Computed values

When TlIn<sub>3</sub>I<sub>4</sub> [No. 6] is calculated with r2SCAN, the clamped-ion permittivity ε<sub>∞</sub> computed with the r2SCAN functional is 8.23.
We ran r2SCAN on molybdic anhydride [No. 9] and found that its clamped-ion permittivity ε<sub>∞</sub> computed with the r2SCAN functional is 5.26. As measured, MoO3 (Pnma) has an electronic permittivity of 5.31.
We ran r2SCAN on caesium tin chloride [No. 160] and found that its clamped-ion permittivity ε<sub>∞</sub> computed with the r2SCAN functional is 4.51.
We ran r2SCAN on NaIrPbH6 [P3m1] and found that its clamped-ion permittivity ε<sub>∞</sub> computed with the r2SCAN functional is 5.38.
We ran r2SCAN on RbBr3 [P4/mmm] and found that its clamped-ion permittivity ε<sub>∞</sub> computed with the r2SCAN functional is 4.71.
We ran r2SCAN on CsSi4(SeH)3Se7 [R3] and found that its clamped-ion permittivity ε<sub>∞</sub> computed with the r2SCAN functional is 3.96.
When HgCl·H<sub>2</sub>O [No. 5] is calculated with r2SCAN, the clamped-ion permittivity ε<sub>∞</sub> computed with the r2SCAN functional is 3.52.
When RbBr<sub>5</sub> [No. 194] is calculated with r2SCAN, the clamped-ion permittivity ε<sub>∞</sub> computed with the r2SCAN functional is 6.40.
We ran r2SCAN on ordered Rb<sub>0.5</sub>Na<sub>0.5</sub>PO<sub>3</sub> [No. 1] and found that its clamped-ion permittivity ε<sub>∞</sub> computed with the r2SCAN functional is 2.25.
When Cs<sub>2</sub>I<sub>3</sub>(HF<sub>2</sub>) [No. 12] is calculated with r2SCAN, the clamped-ion permittivity ε<sub>∞</sub> computed with the r2SCAN functional is 3.13.
We ran r2SCAN on tellurium(IV) oxide [No. 43] and found that its clamped-ion permittivity ε<sub>∞</sub> computed with the r2SCAN functional is 4.22. Experimentally, TeO2 (alpha, tetragonal paratellurite, P41212) has an electronic permittivity of 5.38 (single crystal, along c, 300 K, FT-IR reflectance).
When In<sub>3</sub>AsSe<sub>3</sub> [No. 160] is calculated with r2SCAN, the clamped-ion permittivity ε<sub>∞</sub> computed with the r2SCAN functional is 8.32.
When Sr<sub>2</sub>PbSe<sub>3</sub> [No. 164] is calculated with r2SCAN, the clamped-ion permittivity ε<sub>∞</sub> computed with the r2SCAN functional is 6.40.
We ran r2SCAN on calcium metagermanate perovskite [No. 62] and found that its clamped-ion permittivity ε<sub>∞</sub> computed with the r2SCAN functional is 4.08.
We ran r2SCAN on PN2H [Cc] and found that its clamped-ion permittivity ε<sub>∞</sub> computed with the r2SCAN functional is 3.59.
When TlOH [P21] is calculated with r2SCAN, the clamped-ion permittivity ε<sub>∞</sub> computed with the r2SCAN functional is 5.19.